DFT results

In the lab, unstrained NOTa (P21/c) shows a highest zone-centre phonon of 835 cm⁻¹ (powder, Raman at ambient conditions). At the PBEsol level, delta-NOTa (biaxially strained by -1.5% in the (001) plane) (remark: without LO-TO splitting) shows a highest zone-center phonon of 773 cm-1.
At the PBEsol level, PbS2Se2Si (space group C2) shows a lowest optical phonon at the zone centre (negative if imaginary) of 37.68 cm⁻¹, a mean lattice thermal conductivity at 300 K of 0.802 W/(m K) and a mean lattice thermal conductivity at 300 K with a single isotope of each element of 0.809 W/(m K).
As measured, WSe2 (P63/mmc) has a volume of 20.26 Å³/atom (diffraction). According to LDA, 2H-tungsten diselenide has a volume of 19.6 Å³/atom.
At the r2SCAN level, Cd4Hg2S4SeTe (space group P1) (remark: without LO-TO splitting) shows a highest zone-center phonon of 281 cm-1.
At the r2SCAN level, Co2FeNiZr2 (space group C2/m) (remark: without LO-TO splitting) shows a highest zone-center phonon of 312 cm-1.
According to r2SCAN+D4, Cl2Na (space group I4/mmm) has a static dielectric constant of 6.1.
At the HSE06+D3 level, Al2Br6Pb (space group R3) shows a theoretical smallest direct gap of 3.520 eV.
At the HSEsol level, Co4FeGe3 (space group P4/mmm) shows a magnetic moment of 1.03 μB/atom.
At the HSE06 level, CsOsF6 (space group R-3) (+1.5% uniaxial strain along [1-100]) (remark: doubtful: two programs disagree under PBEsol) shows a shortest distance from Cs to its first shell of neighbours of 3.192 Å, a longest distance from Cs to its first shell of neighbours of 3.385 Å and a mean transverse strain of -0.255 %.
According to rVV10, H2HgNCl (space group Pmma) (-1% uniaxial strain along [010]) has a theoretical band gap of 2.29 eV.
According to PET-OMat-S (machine-learned potential), AgAs3 (space group R-3m) has a formation energy of 0.20 eV/atom.
At the r2SCAN+D4 level, As2Au2Cs3K (space group Pm) shows an electron effective mass of 0.43 m_e.
At the r2SCAN level, Li2MgSiTe4 (space group I-42m) (ε = +2% along [100], all other strain components zero) shows a mean distance to the nearest neighbour of 2.630 Å, a shortest distance from Li to its first shell of neighbours of 2.751 Å and a longest distance from Li to its first shell of neighbours of 2.755 Å.
According to r2SCAN, CsF4O2OsRb (space group Cm) (biaxially strained by -3% in the (001) plane) has a volume of 17.3 Å³/atom.
According to r2SCAN, Ag2InZn (space group R3m) has a resistivity from phonons at 300 K (in the basal plane) of 8.452 μΩ cm, a resistivity from phonons at 300 K (along c) of 10.88 μΩ cm, an electron-phonon coupling constant λ of 0.467 and an electrons' mean free path at 300 K of 11.96 nm.
Experimentally, unstrained SrCl2 (Fm-3m) has a band gap of 7.5 eV (Cl K and L2). According to HSE03, fluorite-type SrCl2 (space group Fm-3m) (+1.2% biaxial strain in the (111) plane) has a theoretical band gap of 6.31 eV.
According to r2SCAN, YZr3 (space group P4/mmm) has a density of states within about 0.2 eV of the Fermi level of 1.311 states/eV per atom, a mean Fermi velocity of 2.808 10⁵ m/s, a Drude plasma energy (mean over directions) of 3.798 eV, a Drude plasma energy (in the basal plane) of 3.794 eV, a Drude plasma energy (along c) of 3.806 eV and a resistivity times mean free path, ρλ (mean over directions) of 12.95 10⁻¹⁶ Ω m².
At the OFR2 level, B2InO6Sr (space group R-3) shows a density of states within about 0.2 eV of the Fermi level of 0.571 states/eV per atom.
At the PBEsol level, C2Hf3S2Sc (space group P3m1) shows a bulk modulus of 173 GPa.
According to HSE06, LaLuMgO6Si (space group R3) has a theoretical band gap of 6.80 eV.
According to PBEsol, F6HgPb (space group R-3) has a theoretical smallest direct gap of 1.265 eV.
At the PBEsol level, Ca4GeP (space group P4/mmm) shows a resistivity at 300 K of 31.9 μΩ cm.
According to PBEsol, CrFe4Pd (space group F-43m) (remark: doubtful) has a volume of 11.8 Å³/atom.
According to r2SCAN, Au3Y4Zn (space group P4/mmm) has a lattice constant a of 3.591 Å, a lattice constant c of 14.22 Å, a density of 9.164 g/cm³ and a mean distance to the nearest neighbour of 3.089 Å.
At the HSE06+D3(BJ) level, C2F6O3 (space group P-1) (at 4.5 GPa) shows a theoretical smallest direct gap of 7.912 eV.
At the HSE06 level, Ag2ScSi2 (space group I4/mmm) shows an elastic constant C33 of 186.8 GPa, an elastic constant C44 of 50.10 GPa, a Poisson's ratio (Hill average) of 0.312, a longitudinal speed of sound in a polycrystal of 5.305 km/s, a transverse speed of sound in a polycrystal of 2.772 km/s and an elastic Debye temperature of 355.9 K.
According to PBEsol, Cd4HgSe2Te3 (space group R3m) has a lowest optical phonon at the zone centre (negative if imaginary) of 18.40 cm⁻¹.
According to r2SCAN, AlNi4Sc (space group Cmmm) has a density of states within about 0.4 eV of the Fermi level of 0.637 states/eV per atom.
When NbN (P63/mmc) at ambient pressure is measured, the volume is 10.55 Å³/atom (diffraction). According to PET-OMAD-S (machine-learned potential), delta′-niobium mononitride (at 10 GPa) has a volume of 10.1 Å³/atom.
At the MS-B86bl level, LuO2 (space group P-1) shows a density of states within about 0.2 eV of the Fermi level of 0.494 states/eV per atom.
According to PBEsol, CrF5Li2O (space group Cm) has a formation energy of -2.56 eV/atom.
At the optB86b-vdW+U level, GdScO2 (space group R-3m) (at 4 GPa) shows a largest spin moment on one atom of 6.844 μB.